## Ag2FeSi2O6 (#43)
PBE+U results
net moment: 0.36 μB per atom

## CoAg (#166), +2.25% strain along the [0001] axis, no transverse cell relaxation
PBEsol results
net moment: 0.86 μB per atom

## Co3Ag (P-6m2)
WC results
net moment: 1.21 μB per atom

## Ba2RuSnO6 (P4/mmm), on the lattice of Sr2RuSnO6
PBE results
net moment: 0.16 μB per atom

## ThMn2 (#194), magnetic ordering: ferromagnetic
AM05 results
net moment: 0.94 μB per atom

## BaFe2V2O8 (#1)
PBE+U results
net moment: 0.61 μB per atom

## Hf3VCN3 (#38), +3% [010]/[001] shear strain
PBE+rVV10L results
net moment: 0.12 μB per atom

## weberite-type Na2NiAlF7
LDA results
net moment: 0.18 μB per atom
expt.: saturation moment per atom 0.0136 μB (spontaneous moment, extrapolated to 0 K, magnetisation)

## 1T-VCl2
r²SCAN results
remark: not the ground state
net moment: 1.00 μB per atom

## Be3CuO4 (#38)
HSEsol results
net moment: 0.12 μB per atom

## crednerite (CuMnO2), +3.6% [001]/[010] shear strain
r²SCAN results
remark: not the ground state
net moment: 1.00 μB per atom

## Rb3FeCo2F9 (#194)
PBE+U results
net moment: 0.40 μB per atom

## L10 NiFe
r²SCAN results
net moment: 1.71 μB per atom
expt.: Fe0.5Ni0.5 (alloy, Fm-3m): saturation moment per atom 1.69 μB (experimental value quoted from Swartzendruber et al.)

## HgFeAl4Se8 (#216), (001) plane strained biaxially by +2.25%
PBEsol results
net moment: 0.29 μB per atom

## HfVSe4 (#14)
HSE06 results
net moment: 0.18 μB per atom

## MgCuMn4O8 (F-43m)
PBE results
net moment: 0.65 μB per atom